compound; space group; system; method; remark; result; measured
CaNi₄O₈ (calcium nickel oxide); R-3m, No. 166; +1.5% biaxial (0001) strain at constant perpendicular cell length; HSE06 hybrid DFT; -; maximum site-projected spin moment 1.705 μ_B; -
Sn₃SSe₅; P3m1, No. 156; -; GLLB-SC; -; directionally averaged hole effective mass (harmonic mean) 0.553 m0; -
TaGe (tantalum germanide); P3m1, No. 156; -; r2SCAN meta-GGA; doubtful: it relaxed to a cell whose proportions differ from the given one's by over 8%; V/N 17.8 A^3/atom; -
Li₂HgSnSeTe₃; Cm, No. 8; -; DFT (PBEsol); -; average Li-site bond length (4 nearest neighbors) 2.653 Å; -
Sn₂F₃Br; Cmcm, No. 63; fixed Sn₂F₃I cell; HSE06 hybrid DFT; -; theoretical electronic band gap 3.64 eV; -
Zr₂RuSi₂ (zirconium ruthenium silicide); Immm, No. 71; +0.5% [001] uniaxial strain; HSE06 hybrid DFT; -; theoretical electronic band gap 0.00 eV; -
Sr-Zr-Pd compound SrZrPd₂; P4/mmm, No. 123; -; rev-vdW-DF2; -; lowest optical-branch frequency at the BZ center (negative for an imaginary mode) 65.66 cm-1; -
Co-Fe-Al compound Co₂FeAl; P4/mmm, No. 123; -; PET-OMat-S (machine-learned potential); -; "elastic tensor component C44 137.8 GPa; Poisson's ratio (Hill) 0.270; isotropic aggregate VP 6.601 km s⁻¹; aggregate shear-wave velocity VS 3.705 km s⁻¹; ΘD (elastic) 543.1 K"; -
Cu-Al compound CuAl₇; Pmmm, No. 47; fixed AgAl₇ cell; r2SCAN+SOC; -; theoretical electronic band gap 0.00 eV; -
Ti-Sn compound Ti₃Sn; Pm-3m, No. 221; (001) biaxial strain, ε = +1.6%; DFT (PBEsol); -; lowest optical-branch frequency at the BZ center (negative for an imaginary mode) 154.0 cm-1; -
BaB₂HfO₆; R-3, No. 148; -; PET-MAD-S 1.6 (machine-learned potential); -; V/N 13.0 A^3/atom; BaB2HfO6 (R3c): volume 13.00 Å³/atom (295 K, diffraction)
Pt₄Pd₃Si (platinum palladium silicide); I4/mmm, No. 139; applied [110]–[001] shear of +2.25%; r2SCAN meta-GGA; -; "density of states N(E) averaged over approximately EF ± 0.2 eV 0.953 states/eV per atom; strain energy 1.803 meV per atom; shear stress 1.773 GPa"; -
RbKZnO2; I4mm; -; DFT-LDA; -; theoretical Eg^dir 1.992 eV; -
Mg-La-Cu compound MgLaCu₂; Fm-3m, No. 225; (111) biaxial strain, ε = +3.6%; HSE06 hybrid DFT; -; theoretical electronic band gap 0.00 eV; -
Y₂PdTe (yttrium palladium telluride); R3m, No. 160; -; r2SCAN meta-GGA; -; intrinsic resistivity at 300 K 67.2 uOhm cm; -
CsCa₂TaO₅ (cesium calcium tantalum oxide); Immm, No. 71; -; r2SCAN+D3(BJ)-ATM; -; low-frequency dielectric constant 23.8; -
Mo₂S₂SeTe; Cm, No. 8; (100) biaxial strain, ε = +1%; rVV10; without LO-TO splitting; highest-frequency Γ mode without LO–TO splitting 398 cm-1; -
AgMg₂AlSe₄ (silver magnesium aluminum selenide); I-42m, No. 121; -; HSE06 hybrid DFT; -; theoretical electronic band gap 2.86 eV; -
GeSi₈C; R3m, No. 160; (10-10) biaxial strain, ε = +1%; HSE12s; -; V/N 18.6 A^3/atom; -
CsCl-type rhodium aluminide; -; -; HSE06 hybrid DFT; without LO-TO splitting; highest-frequency Γ mode without LO–TO splitting 284 cm-1; -
Sr₃Ti₂SnO₉ (strontium titanium tin oxide); P-3m1, No. 164; -; r2SCAN meta-GGA; -; "length of lattice vector a 5.596 Å; unit cell dimension c 6.862 Å; mass per unit volume 5.544 g/cm^3; mean nearest-neighbour (NN) spacing 2.119 Å"; -
Sc2RuIr; Fm-3m; -; HSE06 hybrid DFT; -; V/N 16.4 A^3/atom; -
Ruddlesden-Popper Ba2ZrO4; I4/mmm; at 12 GPa; r2SCAN meta-GGA; -; "lowest optical-branch frequency at the BZ center (negative for an imaginary mode) 103.8 cm-1; mean high-frequency relative permittivity 4.239; long-wavelength index of refraction (isotropic average) 2.059; birefringence Δn (ne − no) 0.046"; -
HfNi₂P₂ (hafnium nickel phosphide); I4/mmm, No. 139; -; r2SCAN meta-GGA; -; density of states N(E) averaged over approximately EF ± 0.2 eV 0.305 states/eV per atom; -